Simulation summary

[MACE-MPA-0 (machine-learned potential)] Ge2BiSbTe2Se3 (Cm): formation energy = -0.19 eV per atom
[GGA-PBEsol] 6R-CaSi2 (R-3m): length of lattice vector a = 3.852 Å, lattice parameter c = 29.86 Å [experimental value: a = 3.856, c = 30.652 Å (6R polytype, hexagonal setting, powder X-ray diffraction with LaB6 standard)]
[GGA-PBEsol] B27 titanium monosilicide, (010) facet, slab thickness = 3.6 Å: total density of states (TDOS) at EF = 0.667 states/eV per atom
[AM05] Hf3VO8 (C2/m) (remark: doubtful): mean density of states in a window of roughly ±0.4 eV centred on EF = 0.284 states/eV per atom, spin polarization near the Fermi level = 99.05 %
[GGA-PBEsol] TiZrHfN₃ (#44), neutral Ti_Hf defect, calculated in a cell of 30 atoms: mean density of states in a window of roughly ±0.4 eV centred on EF = 0.397 states/eV per atom
[LDA] 3R-WS2 (R3m), sheet, 2 layers (remark: doubtful): electron affinity (EA) = 4.21 eV
[GGA-PBE] W₃VGe₂Si₆ (#12), (100) facet, slab thickness = 3.9 Å: work function = 4.68 eV
[r2SCAN+rVV10] B20 cobalt monosilicide (#198), neutral V_Si defect, calculated in a cell of 32 atoms (remark: doubtful: the moment doesn't fit the electron count, so bands are partly filled on this k-mesh): calculated energy gap between occupied and unoccupied states = 0.000 eV
[r²SCAN] tricobalt tetrasulfide (#141), neutral Sᵢ defect, calculated in a cell of 28 atoms: mean density of states in a window of roughly ±0.4 eV centred on EF = 0.476 states/eV per atom
[r2SCAN+D3(BJ)] α-platinum(IV) oxide (#164), 2D slab, 1 monolayer: electron band mass = 1.41 m_e
[GGA-PBEsol] wurtzite aluminium phosphide (#186), (101̄0) facet, slab thickness = 16.7 Å: surface energy per unit area = 0.88 J m⁻²
[HSE06@PBE] Li₄C₂PN₃ (#38), (110) facet, slab thickness = 6.0 Å: electron affinity (EA) = 1.55 eV